Formula; Space group; Theory; Volume per atom [A^3/atom]; experimental value
silver indium selenide; P4₂/m; PET-MAD-S 1.6 (machine-learned potential); 33; AgInSe2 (I-42d): volume = 27.27 Å³/atom (diffraction)